First-principles data

Formula & Space group & System & Theory & Result & experiment \\
\hline
Cr2VO6 & P21 & - & r2SCAN+U+rVV10 & magnetic moment per atom 0.6 μB per atom & - \\
cubic Tc2TiSi & Fm-3m, no. 225 & - & r2SCAN meta-GGA & theoretical density 8.22 g/cm3; decomposition energy ΔE_d (compound minus competing phases) 110 meV/atom; energy of cohesion 6.06 eV per atom; total DOS at the Fermi energy 0.95 per eV per atom & - \\
rhombohedral ScMg3LiO5 & R3m, no. 160 & - & r2SCAN meta-GGA & mean atomic volume 10 Å^3/atom & - \\
cubic BiNiLa & F-43m, no. 216 & - & HSE06 hybrid DFT & calculated minimum direct band gap 1.37 eV & - \\
cubic AlCu4Ti & F-43m, no. 216 & - & r2SCAN meta-GGA & heat of formation -0.1 eV per atom & - \\
monoclinic RhLa2Ge2 & C2/m, no. 12 & - & GGA-PBE & theoretical density 7.14 g/cm3; decomposition energy ΔE_d (compound minus competing phases) 6 meV/atom; energy of cohesion 5.21 eV per atom; total DOS at the Fermi energy 0.76 per eV per atom & - \\
Na2NiIO6 & P1 & double counting: following, kelvin: 600 & PBEsol+DMFT at 600 K & magnetic-ion share of the DOS at whichever edge of that gap has the smaller share 46 % & - \\
rhombohedral Re2Mn3O12 & R-3, no. 148 & - & r2SCAN meta-GGA & theoretical density 6.82 g/cm3; decomposition energy ΔE_d (compound minus competing phases) 68 meV/atom; energy of cohesion 5.30 eV per atom & - \\
cubic SrI2 (strontium diiodide) & Fm-3m, no. 225 & - & r2SCAN+rVV10 & shear modulus 8 GPa; Young's modulus 22 GPa & - \\
orthorhombic ordered CsBr0.5Cl0.5 & Cmmm, no. 65 & - & GGA-PBE & mean atomic volume 84 Å^3/atom & - \\
hexagonal Nb3Na2B14 & P6/mmm, no. 191 & - & GGA-PBE & bulk modulus 187 GPa & - \\
RbAgH2 & Immm & - & AFQMC on cohesion (with the RPA's size correction) & atomisation energy per atom calculated with AFQMC 2.13 eV per atom; proportion of the cohesion energy arising from correlation effects 44 % & - \\
NiF3 & C2/m & - & r2SCAN+U & theoretical density 3.18 g/cm3; decomposition energy ΔE_d (compound minus competing phases) 27 meV/atom & - \\
orthorhombic VSbO3 & Pnma, no. 62 & - & r2SCAN+U & calculated minimum direct band gap 0.52 eV & - \\
orthorhombic ordered Rb0.6Li0.4I & Imm2, no. 44 & - & HSE06 hybrid DFT & calculated energy gap 4.6 eV & - \\
tetragonal Au2RhFe2 & I4/mmm, no. 139 & - & r2SCAN meta-GGA & bulk modulus 173 GPa & - \\
orthorhombic FeCs4S2I2 & Cmmm, no. 65 & - & r2SCAN+rVV10 & largest local moment 2.99 μB; saturation magnetization 0.00 T; energy by which FM order is favored over the best competing order -374 meV per magnetic atom & - \\
Fe2IrH & P-3m1 & - & r2SCAN with spin-orbit coupling, self-consistent & MCA constant K from self-consistent r2SCAN calculations 8.15 MJ/m³; magnetocrystalline anisotropy energy (MAE) per magnetic atom from self-consistent r²SCAN calculations 1.031 meV & - \\
RbPd3TlPb4 & P6/mmm & - & r2SCAN meta-GGA & heat of formation -0.2 eV per atom & - \\
monoclinic MnSr2IF5 & C2/m, no. 12 & - & r2SCAN meta-GGA & calculated energy gap 3.6 eV & - \\
rhombohedral TiRaO3 & R3m, no. 160 & - & r2SCANh & calculated energy gap 4.2 eV & - \\
monoclinic CuFe2O4 (cupric ferrite) & C2/c, no. 15 & - & r2SCAN+rVV10 & mean atomic volume 10 Å^3/atom & - \\
MnRhP & P4/nmm & - & r2SCAN meta-GGA & magnetic moment per atom 1.1 μB per atom & MnRhP (P-62m): saturation moment per atom = 1 μB (4.2 K, magnetization) \\
hexagonal Ni2FeTi & P63/mmc, no. 194 & - & r2SCAN meta-GGA & calculated energy gap 0.0 eV & - \\
triclinic PdSiBr7 & P-1, no. 2 & - & r2SCAN+rVV10 & heat of formation -0.6 eV per atom & - \\
orthorhombic PdNa2H3 & Immm, no. 71 & nonmagnetic calculation & HSE06 hybrid DFT & theoretical density 3.45 g/cm3 & - \\
tetragonal Ga7Ru6Co3 & P4/mmm, no. 123 & - & GGA-PBE & heat of formation -0.2 eV per atom & - \\
tetragonal Mg2SiO4 (dimagnesium silicate) & I-42d, no. 122 & - & DD-r2SCANH & calculated energy gap 8.7 eV & Mg2SiO4 (forsterite, Pnma): band gap = 7.8 eV \\
orthorhombic SrRbBr3 & Cmcm, no. 63 & - & r2SCAN+rVV10 & theoretical density 3.81 g/cm3; decomposition energy ΔE_d (compound minus competing phases) 17 meV/atom; energy of cohesion 3.70 eV per atom & - \\
PdF2-type nickelous fluoride & Pa-3, no. 205 & - & r2SCAN+U & mean atomic volume 10 Å^3/atom & NiF2 (P42/mnm): volume = 11.11 Å³/atom (diffraction) \\
monoclinic OsCdSrO5 & C2/c, no. 15 & - & r2SCAN meta-GGA & energy by which FM order is favored over the best competing order -52 meV per magnetic atom & - \\
Lu2Al2C3 & R-3m & - & r2SCAN+D3 & heat of formation -0.6 eV per atom & - \\